Task: estimate the DFT (PBEsol) result for rock-salt zirconium monocarbide.
Answer: lattice constant a 4.672 Å, density 6.725 g/cm³ and mean distance to the nearest neighbour 2.336 Å
In the lab, ZrC (Fm-3m) shows a = 4.683 Å (NaCl type, 296 K) and a density of 6.56 g/cm³ (cubic, theoretical density).

Task: estimate the DFT (PBEsol) result for T2-Al$_{2}$MgC$_{2}$ [#164] (+0.8% biaxial strain in the (11-20) plane).
Answer: lattice constant a 3.392 Å, lattice constant c 5.818 Å, density 2.946 g/cm³, mean distance to the nearest neighbour 2.105 Å, shortest distance from C to its first shell of neighbours 2.006 Å and longest distance from C to its first shell of neighbours 2.209 Å
Measurements on unstrained Al2MgC2 (P-3m1) find a = 3.377, c = 5.817 Å (298 K, diffraction).

Task: estimate the DFT (PBEsol) result for zinc(II) oxide (ZnO) (+1.5% biaxial strain in the (0001) plane).
Answer: lattice constant a 3.280 Å, lattice constant c 5.133 Å, density 5.652 g/cm³, mean distance to the nearest neighbour 1.980 Å, shortest distance from Zn to its first shell of neighbours 1.980 Å and longest distance from Zn to its first shell of neighbours 1.987 Å
When unstrained ZnO (wurtzite, P63mc) is measured, a = 3.249, c = 5.207 Å (298 K, natural zincite). When unstrained ZnO (zincite, P63mc) is measured, the density is 5.68 g/cm³ (from specific gravity).

Task: estimate the DFT (PBEsol) result for rock-salt scandium monoselenide [#225].
Answer: lattice constant a 5.393 Å, density 5.248 g/cm³, mean distance to the nearest neighbour 2.696 Å and mean distance from Se to its 6 nearest neighbours 2.696 Å
When ScSe (Fm-3m) is measured, a = 5.398 Å (NaCl type, 298 K).

Q: What does DFT (PBEsol) give for rhombohedral CuBa$_{2}$O$_{2}$Cl [#166] (+1% uniaxial strain along [0001])?
A: The lattice constant a is 4.220 Å, the lattice constant c is 28.40 Å, the density is 4.613 g/cm³, the mean distance to the nearest neighbour is 2.293 Å, the shortest distance from Cl to its first shell of neighbours is 3.300 Å and the longest distance from Cl to its first shell of neighbours is 3.300 Å.
As measured, unstrained CuBa2O2Cl (R-3m) has a = 4.264, c = 28.57 Å (X-ray diffraction).

Task: estimate the DFT (PBEsol) result for rock-salt hafnium monocarbide.
Answer: lattice constant a 4.609 Å, density 12.92 g/cm³ and mean distance to the nearest neighbour 2.305 Å
As measured, HfC (Fm-3m) has a = 4.636 Å (powder, X-ray diffraction) and a density of 12.7 g/cm³ (ceramic, 298 K).

Task: estimate the DFT (PBEsol) result for tetragonal Ni$_{2}$Ta [#139] (-1% uniaxial strain along [110]).
Answer: lattice constant a 3.122 Å, lattice constant c 7.821 Å, density 13.00 g/cm³, mean distance to the nearest neighbour 2.552 Å, shortest distance from Ta to its first shell of neighbours 2.553 Å and longest distance from Ta to its first shell of neighbours 2.606 Å
As measured, unstrained Ni2Ta (I4/mmm) has a = 3.16, c = 7.95 Å (diffraction).

Q: What does DFT (PBEsol) give for hexagonal NiSe [P63/mmc]?
A: The lattice constant a is 3.650 Å, the lattice constant c is 5.101 Å, the density is 7.767 g/cm³ and the mean distance to the nearest neighbour is 2.463 Å.
In experiments on NiSe (P63/mmc), a = 3.66 Å (β, hP4) and the density is 7.2 g/cm³ (hexagonal, 298 K).

Q: What does DFT (PBEsol) give for rhombohedral B$_{2}$AsSb [#160] (+4.5% biaxial strain in the (11-20) plane)?
A: The lattice constant a is 3.656 Å, the lattice constant c is 18.19 Å, the density is 5.318 g/cm³, the mean distance to the nearest neighbour is 2.166 Å, the shortest distance from B to its first shell of neighbours is 2.128 Å and the longest distance from B to its first shell of neighbours is 2.374 Å.

Task: estimate the DFT (PBEsol) result for Al3PAs2 [P3m1].
Answer: lattice constant a 3.967 Å, lattice constant c 9.717 Å, density 3.281 g/cm³ and mean distance to the nearest neighbour 2.413 Å

Q: What does DFT (PBEsol) give for Zn2STe [P-4m2] (-1.5% biaxial strain in the (001) plane)?
A: The lattice constant a is 3.991 Å, the lattice constant c is 5.788 Å, the density is 5.232 g/cm³, the mean distance to the nearest neighbour is 2.415 Å, the shortest distance from Zn to its first shell of neighbours is 2.360 Å and the longest distance from Zn to its first shell of neighbours is 2.578 Å.

Task: estimate the DFT (PBEsol) result for tetragonal ordered CdS$_{0.5}$Se$_{0.5}$ [#115].
Answer: lattice constant a 4.216 Å, lattice constant c 5.957 Å, density 5.267 g/cm³, mean distance to the nearest neighbour 2.561 Å, shortest distance from Se to its first shell of neighbours 2.624 Å and longest distance from Se to its first shell of neighbours 2.624 Å

Task: estimate the DFT (PBEsol) result for tetragonal Al$_{2}$ScN$_{3}$ [#119] (-0.5% uniaxial strain along [110]).
Answer: lattice constant a 3.196 Å, lattice constant c 13.69 Å, density 3.348 g/cm³, mean distance to the nearest neighbour 1.941 Å, shortest distance from Al to its first shell of neighbours 1.917 Å and longest distance from Al to its first shell of neighbours 1.919 Å

Task: estimate the r2SCAN meta-GGA result for rhombohedral GaBAsSb [#160] (+2.4% biaxial strain in the (0001) plane).
Answer: lattice constant a 3.949 Å, lattice constant c 18.98 Å, density 5.388 g/cm³, mean distance to the nearest neighbour 2.250 Å, shortest distance from As to its first shell of neighbours 2.084 Å and longest distance from As to its first shell of neighbours 2.084 Å

Task: estimate the DFT (PBEsol) result for cubic Ca$_{3}$PCl$_{3}$.
Answer: lattice constant a 5.626 Å, density 2.402 g/cm³, mean distance to the nearest neighbour 2.813 Å, shortest distance from P to its first shell of neighbours 2.813 Å and longest distance from P to its first shell of neighbours 2.813 Å
Experiment gives it a = 5.683 Å (diffraction).

Task: estimate the DFT (PBEsol) result for aluminum arsenide (AlAs) (+0.8% biaxial strain in the (111) plane).
Answer: lattice constant a 5.707 Å, density 3.642 g/cm³, mean distance to the nearest neighbour 2.463 Å, shortest distance from As to its first shell of neighbours 2.463 Å, longest distance from As to its first shell of neighbours 2.474 Å and strain normal to the (111) plane -0.431 %
As measured, unstrained AlAs (cubic, F-43m) has a density of 3.76 g/cm³ (300 K). As measured, unstrained AlAs (zincblende, F-43m) has a = 5.661 Å (298 K).